Calculated properties

CaPtAl2 intermetallic, (11-20) thin film, film thickness ~9 Å, plane indexed on the ordered lattice, Ga replacing the outermost Al atoms
functional: PBEsol
vacuum work function: 3.86 eV

calcium zinc arsenide CaZnAs (C2/m, #12)
functional: HSE06
calculated E_g^dir: 1.208 eV

Zn5STe4 (Imm2, #44), (100)-oriented surface, 8.4 Å thick film
functional: HSE06
conduction band minimum below the vacuum level: 3.12 eV

C49 titanium disilicide (Cmcm, #63), Si-site Ag (12-fold site), 1/20 substitution
functional: LDA
DOS near E_F (about ±0.4 eV): 0.324 states/eV per atom

Cd5SSeTe3 (R3m, #160)
functional: r2SCAN
calculated band-gap energy: 0.58 eV

calcium nickel oxide CaNi4O8 (R-3m, #166)
functional: r2SCAN+rVV10
max. atomic spin moment m_s: 1.690 μB

CoPt4Cu5 intermetallic (P-1, #2), (001)-oriented surface, 11.3 Å thick film
functional: PBEsol
net spin moment: 0.27 μB/atom

IrRhPd intermetallic (P-3m1, #164)
functional: HSE06
remark: doubtful: it includes the strain energy of another functional's geometry
enthalpy of formation: 0.01 eV/atom

titanium manganese sulfide TiMnS4 (C2/m, #12)
functional: r2SCAN+rVV10
calculated band-gap energy: 0.00 eV

Fe4Co3 intermetallic (I4/mmm, #139)
functional: r2SCAN
enthalpy of formation: -0.21 eV/atom

Zn3CdSe2Te2 (Cm, #8), (010)-oriented surface, 6.3 Å thick film
functional: HISS
calculated band-gap energy: 3.12 eV

tungsten molybdenum nitride WMo5N6 (R32, #155)
functional: LDA
DOS near E_F (about ±0.4 eV): 0.557 states/eV per atom

Ta2Cu3 (I4/mmm), Ni substituting for Cu (next to 8 Cu and 4 Ta), 1 in 15
functional: r2SCAN
cell parameter a: 2.767 angstrom
unit-cell edge length c: 18.44 angstrom
doped-site bond distance d_avg, averaged over the 12 nearest neighbours: 2.649 angstrom
per-atom volume change ΔV/V_0: -0.361 %

zirconium diselenide (ZrSe2) (P-6m2, #187), nanosheet, 2-layer-thick film
functional: r2SCAN+D3(BJ)
conduction band minimum below the vacuum level: 5.58 eV
experiment: ZrSe2 (P-3m1): electron affinity = 5.02 eV ((001) face, photoemission threshold minus known band gap)

Mn3Ga2Al2 intermetallic, (100) thin film, film thickness ~8 Å, plane indexed on the ordered lattice, In replacing the outermost Al atoms
functional: HISS
calculated band-gap energy: 0.00 eV

Y4RhAl intermetallic (F-43m, #216), Al-site Tl, 1/4 substitution
functional: PET-OMAD-S (machine-learned potential)
energy of substitution: 0.01 eV

Al4In4Se7S (Pm, #6)
functional: r2SCAN+rVV10
enthalpy of formation: -0.75 eV/atom

Co4La2SiGeN2 (Amm2, #38)
functional: HSE06
remark: doubtful
LaCo2GeN–LaCo2SiN mixing energy (Cmcm endmembers as reference): -2.165 meV/atom

AgAuPdSn intermetallic (F-43m, #216)
functional: HSE06
DOS near E_F (about ±0.2 eV): 0.278 states/eV per atom
mean magnitude of the group velocity on the Fermi surface: 12.14 10⁵ m/s

Zn3Be2SSe4 (Cm, #8), neutral Be monovacancy (next to 2 S and 2 Se), 30-atom supercell
functional: r2SCAN
avg. 1NN radial relaxation around the defect (+ outward, − inward): 0.067 angstrom
largest displacement magnitude among host-lattice atoms: 0.209 angstrom

Pd6Au5Ag intermetallic (P2/m, #10), (001)-oriented surface, 13.7 Å thick film
functional: HSE06
DOS near E_F (about ±0.2 eV): 0.391 states/eV per atom

Sr2PdZnAl6 intermetallic (R-3, #148), Al-site In, 1/24 substitution
functional: OFR2
remark: doubtful: it includes the strain energy of another functional's geometry
energy of substitution: 0.23 eV

Ir3Se2Te4 (C2/m, #12), (110)-oriented surface, 11.6 Å thick film
functional: PBEsol
DOS near E_F (about ±0.2 eV): 0.405 states/eV per atom

iron bismuth tin oxide FeBi2SnO6 (P2_1/c, #14)
functional: HSE06
cell parameter a: 5.521 angstrom
lattice constant b: 6.027 angstrom
unit-cell edge length c: 9.457 angstrom
D_calc: 8.829 g/cc
mean distance to the closest neighbouring atom: 2.098 angstrom
β (conventional cell): 124.6 °